Co(VO)2(PO4)2·4H2O (I4/m): calculated and measured properties

Volume
- calculated, r²SCAN+U: 9.67 Å³/atom
- experiment: 10.03 Å³/atom (296 K, diffraction)
- experiment: 9.71 Å³/atom (293 K, diffraction)